DFT results

compound	space group	case	method	remark	calculated E_gap [eV]	expt.
RbPb2Br5	I4/mcm	on the r2SCAN+rVV10 structure	HSE06 hybrid DFT	-	3.8	optical gap = 3.36 eV (tetragonal (NH4)Pb2Br5 type, powder, 300 K, diffuse reflectance UV-Vis)
δ-Y₂S₃	P2₁/m	-	HSEsol	-	2.2	band gap = 2.58 eV (monoclinic)
HgSO₄	Pmn2₁	-	GGA-PBE	-	1.4	band gap = 4.13 eV (298 K, UV-Vis-NIR transmittance)
RbPb₂Cl₅	P2₁/c	-	PBE+D3	-	3.6	band gap = 4.83 eV (monoclinic)
elpasolite Cs₂AgBiCl₆	-	-	vdW-DF2	-	1.9	band gap = 2.77 eV (double perovskite)
KInS₂	C2/c	after r2SCAN+rVV10 structural relaxation	G0W0 from HSE06	-	4.1	-
AgBiP₂S₆	P-1	-	HSE06 hybrid DFT	it relaxed far from the starting structure	2.2	band gap = 1.7 eV (powder, 295 K, diffuse reflectance)
hexagonal perovskite Ba₅Ta₄O₁₅	-	using the r²SCAN-relaxed structure	PBE0	-	5.3	optical gap = 4.06 eV (undoped)
BiTeCl	P6₃mc	-	B3LYP	-	2.4	band gap = 0.7 eV (polar hexagonal layered, optical spectroscopy)
MgAl₂O₄ spinel	Fd-3m	-	HSEsol	-	7.3	-
srebrodolskite (Ca₂Fe₂O₅)	-	-	GGA-PBE	-	0.3	-
In₄Te₃	Pnnm	after r2SCAN+rVV10 structural relaxation	B3LYP	-	0.8	band gap = 0.48 eV
Fe2BP3O12	P63/m	on the r2SCAN+U structure	B3LYP	-	4.1	-
Cs₂CdGe₃S₈	P2₁2₁2₁	-	HSE06+D3	-	3.4	band gap = 3.38 eV (orthorhombic)
HgCl	I4/mmm	on the r2SCAN+rVV10 structure	DD-RSH-CAM with spin-orbit coupling	-	4.0	band gap = 3.5 eV
LiNO₃	R-3c	-	r2SCAN meta-GGA	-	3.6	-